Crystal & Symmetry & System & Theory & Remark & Result & measured \\
\hline
yttrium scandium indium nitride (YSc$_2$In$_3$N$_6$) & P-3m1, trigonal & - & GGA-PBEsol & doubtful & mean high-frequency relative permittivity 10.32; average lattice thermal conductivity at 300 K 7.811 W/mK; κ$_L$ perpendicular to c at 300 K 8.591 W/mK; c-axis phonon thermal conductivity κ$_{ph}$ at T = 300 K 6.250 W/mK; mean κ$_{lat}$ of the monoisotopic crystal at T = 300 K 7.814 W/mK; direction-averaged n(0) 3.213 & - \\
molybdenum tantalum carbide (Mo$_2$Ta$_2$C$_3$) & C2/m, monoclinic & - & r²SCAN & - & ρ$_{calc}$ 11.74 g/cm³; mean NN distance 2.132 Å; cell length a 10.28 Å; cell parameter along the b axis 3.096 Å; c lattice constant 5.355 Å; lattice parameter β (conventional cell) 101.7 deg & - \\
Nb-Rh compound Nb$_3$Rh & Pm-3n, cubic & - & r²SCAN & - & incompressibility 215 GPa & - \\
copper cadmium aluminum sulfide (CuCdAlS$_3$) & Cm, monoclinic & -1% (001) biaxial strain & PBEsol+U & - & calculated min. direct gap 1.263 eV & - \\
Ag-Al compound Ag$_4$Al$_3$ & Immm, orthorhombic & +2% (001) biaxial strain, out-of-plane dimension fixed & HSE06 & - & N(E) within ~0.2 eV of E$_F$ 0.245 states/eV per atom; strain energy E$_s$ 7.164 meV/atom; average in-plane stress (tensile positive) 3.220 GPa & - \\
Ga$_2$In$_2$As$_2$PSb & Cmm2, orthorhombic & - & r²SCAN & - & enthalpy of formation -0.33 eV/atom & - \\
gold copper bromide (AuCuBr$_6$) & R-3, rhombohedral & - & GGA-PBEsol & - & C$_{44}$ 11.10 GPa; ν (Hill average) 0.325; longitudinal wave velocity of the polycrystalline aggregate 2.318 km/s; isotropic aggregate V$_S$ 1.179 km/s; Debye temperature from elastic constants 132.8 K & - \\
palladium tin sulfide (PdSnS$_4$) & C2/m, monoclinic & - & DD-r²SCANH & - & calculated min. direct gap 1.578 eV & - \\
barium lanthanum oxide (BaLaO) & P4/nmm, tetragonal & - & GGA-PBEsol & doubtful: it relaxed to a cell whose proportions differ from the given one's by over 8% & enthalpy of formation -1.84 eV/atom & - \\
ZnCdBeTe$_2$Se & C2, monoclinic & - & GGA-PBEsol & - & minimum optical phonon frequency ω$_{min}$ at the Γ point (imaginary modes negative) 43.42 cm^-1 & - \\
HfMn2S6 & P-3m1 & - & r²SCAN+rVV10 & - & enthalpy of formation -1.19 eV/atom & - \\
Mg-Y-Ag compound MgY$_2$Ag & P4/mmm, tetragonal & - & PET-MAD-S 1.6 (machine-learned potential) & - & incompressibility 50 GPa & - \\
copper silver bromide (CuAg$_3$Br$_4$) & P-43m, cubic & - & HSE06 & - & volume per atom 29.1 Å3/atom & - \\
Mn$_6$SiGe$_2$ & P-62m, hexagonal & - & HSE06 & doubtful & enthalpy of formation -0.06 eV/atom & - \\
LaNi2P2 & I4/mmm & - & v2-sregTM & - & N(E) within ~0.2 eV of E$_F$ 0.415 states/eV per atom & - \\
Li2PbGeSe3S & Cm & - & GGA-PBEsol & - & incompressibility 34 GPa & - \\
cadmium mercury zinc telluride (CdHg$_4$Zn$_3$Te$_8$) & P3m1, trigonal & - & PET-OMat-S (machine-learned potential) & - & minimum optical phonon frequency ω$_{min}$ at the Γ point (imaginary modes negative) 13.53 cm^-1; average lattice thermal conductivity at 300 K 0.923 W/mK; κ$_L$ perpendicular to c at 300 K 1.018 W/mK; c-axis phonon thermal conductivity κ$_{ph}$ at T = 300 K 0.731 W/mK; mean κ$_{lat}$ of the monoisotopic crystal at T = 300 K 0.931 W/mK & - \\
GaPO4 & I-4 & - & GGA-PBEsol & without LO-TO splitting & maximum zone-center phonon frequency (no LO-TO splitting) 1034 cm^-1 & - \\
Ti-Ir-Co-Al compound TiIrCoAl & F-43m, cubic & P = 12 GPa & WC & - & calculated E$_g$ 0.00 eV & - \\
YHgOSe & C2, monoclinic & in the unit cell of HgBiOSe & GGA-PBEsol & - & mean NN distance 2.372 Å; ⟨d$_{NN}$⟩ (Y site, 4-fold coordination) 2.238 Å & - \\
lanthanum yttrium aluminum sulfide (La$_3$YAl$_4$S$_{12}$) & Pm, monoclinic & - & GGA-PBEsol & - & ε(0) 21.2 & - \\
radium lanthanum molybdenum oxide (Ra$_2$LaMoO$_6$) & Fm-3m, cubic & -1.5% (001) biaxial strain, out-of-plane dimension fixed & HSE06 & - & N(E) within ~0.2 eV of E$_F$ 0.312 states/eV per atom; strain energy E$_s$ 7.921 meV/atom; average in-plane stress (tensile positive) -5.461 GPa & - \\
scandium indium aluminum nitride (Sc$_2$InAlN$_4$) & C2/m, monoclinic & uniaxial strain ∥ [100]: -2.4%, transverse dimensions constant & GGA-PBEsol & - & strain energy E$_s$ 8.390 meV/atom; σ (uniaxial, tension positive) -10.15 GPa & - \\
La$_6$Sb$_3$Se$_2$S & C2/m, monoclinic & - & LDA & doubtful: it includes the strain energy of another functional's geometry & enthalpy of formation -1.63 eV/atom & - \\
yttrium indium scandium telluride (YInSc$_2$Te$_2$) & P4mm, tetragonal & +0.8% (001) biaxial strain & PET-OMat-S (machine-learned potential) & without LO-TO splitting & maximum zone-center phonon frequency (no LO-TO splitting) 240 cm^-1 & - \\
BaTe (barium telluride) & Pm-3m, cubic & P = 1.5 GPa & WC & - & volume per atom 35.0 Å3/atom & BaTe (Fm-3m) at ambient pressure: volume = 42.62 Å³/atom (diffraction) \\
ZnS & R3m & +4.5% biaxial strain in the (0001) plane, other dimensions held & GGA-PBEsol & - & strain energy E$_s$ 41.13 meV/atom; average in-plane stress (tensile positive) 6.893 GPa & - \\
In2SSeTe & P21/m & in the Sb2SSeTe lattice & r²SCAN+D3(BJ) & - & mean NN distance 2.635 Å; average distance from the In site to its first coordination shell 2.841 Å & - \\
hafnium scandium nitride (Hf$_3$ScN) & Cmcm, orthorhombic & - & r²SCAN+SOC & - & N(E) within ~0.4 eV of E$_F$ 0.625 states/eV per atom & - \\
AgCuTi$_4$Zr$_2$N$_2$ & I4/mmm, tetragonal & - & GGA-PBEsol & doubtful: the cell and its end members may not have kept one structure & ΔE$_{mix}$ vs. P4/mmm ZrTi$_2$AgN and P4/mmm ZrTi$_2$CuN 4.063 meV/atom & - \\
Li$_2$KBP$_2$ & I4/mmm, tetragonal & - & GGA-PBEsol & - & incompressibility 31 GPa & - \\
gallium aluminum nitride (GaAl$_4$N$_5$) & R3m, rhombohedral & P = 8 GPa & HSE12s & - & calculated E$_g$ 4.23 eV & - \\